Pt4Ag5 (space group I4/mmm), neutral Pt vacancy, 27-atom cell; HSE; density of states within about 0.4 eV of the Fermi level 0.378 states/eV per atom
NbTl2CsTeSe3 (space group Cm, no. 8); SOGGA11-X; calculated band gap 3.8 eV
PdNiSi (space group P-62m, no. 189); HSEsol (remark: doubtful: the cell and its end members may not have kept one structure); energy of mixing from Pd2Si and Ni2Si in the P-62m structure 115.5 meV/atom
La2CaSe4 (space group I-42d, no. 122); DFT-LDA; calculated widest gap near the Fermi level 1.524 eV; calculated gap between filled and empty levels 1.524 eV
PtCuAl4 (space group C2/m), (001) surface, 7.0 Å film; HSE (remark: doubtful); work function 4.5 eV
BiPt9Hf2 (space group P4/mmm, no. 123), Hf_Pt[0] defect (site 3 of 4), 24-atom cell, from the pure elements; GGA-PBEsol; formation energy 0.6 eV
Ru2YGe2(100) (space group I4/mmm, no. 139), 8.4 Å film; GGA-PBEsol; surface energy 2.2 J/m²
ZrTiMoPd (space group F-43m); r²SCAN; volume 17 Å³ per atom
BaAlGeF (space group P4/nmm), (101) surface, 15.5 Å film; GGA-PBEsol; surface energy 0.7 J/m²
Na6CdGe2 (space group C2/m), neutral Ge vacancy, 36-atom cell; HSE; density of states within about 0.4 eV of the Fermi level 0.211 states/eV per atom
Sr12Si3GeO4 (space group Pm); HSE (remark: doubtful: it includes the strain energy of another functional's geometry); energy of mixing from Sr3SiO and Sr3GeO in the Pnma structure -0.010 meV/atom
ZrIrP (space group Pnma); GAM; density of states within about 0.4 eV of the Fermi level 0.271 states/eV per atom
IrO2 (iridium oxide) (space group P4_2/mnm, no. 136), Ti_Ir defect, 1 in 8; HSE; density of states within about 0.4 eV of the Fermi level 0.309 states/eV per atom
UBi2 (uranium dibismuthide) (space group P4/nmm, no. 129); EV93 (remark: not the ground state); density of states within about 0.2 eV of the Fermi level 1.996 states/eV per atom; spin polarisation near the Fermi level 77.87 %; largest spin moment on one atom 2.209 μB; vs experiment: ordered moment = 2.1 μB (for U)
BiAlSe (space group P2_1/m, no. 11), ultrathin sheet, 1 layer; HSE06+D3; mean distance to the nearest neighbour 2.539 Å; height between the outermost atoms 3.147 Å; lattice constant a 3.962 Å; lattice constant b 7.545 Å
MgTi2Pd4Zn (space group R-3m), neutral Mg vacancy, 32-atom cell, from the pure elements; N12 (remark: doubtful: it includes the strain energy of another functional's geometry); formation energy 2.2 eV